DFT results

With r2SCAN+rVV10, we obtain for barium digermanide (BaGe2) (space group Pnma, orthorhombic) a cell volume per atom of 29.9 Å³ per atom. Measurements on BaGe2 (I41/amd) find a volume of 27.93 Å³/atom (diffraction). Calculations on ZnAl2GeN4 (space group Pmn21) with HSE06 yield a cell volume per atom of 10.9 Å³ per atom. Calculations on LaPd3Se4 (space group Pm-3n, cubic) with r2SCAN+rVV10 yield a cell volume per atom of 21.9 Å³ per atom. With HSE06, we obtain for MgFe2PdO6 (space group R3, rhombohedral) a cell volume per atom of 10.2 Å³ per atom.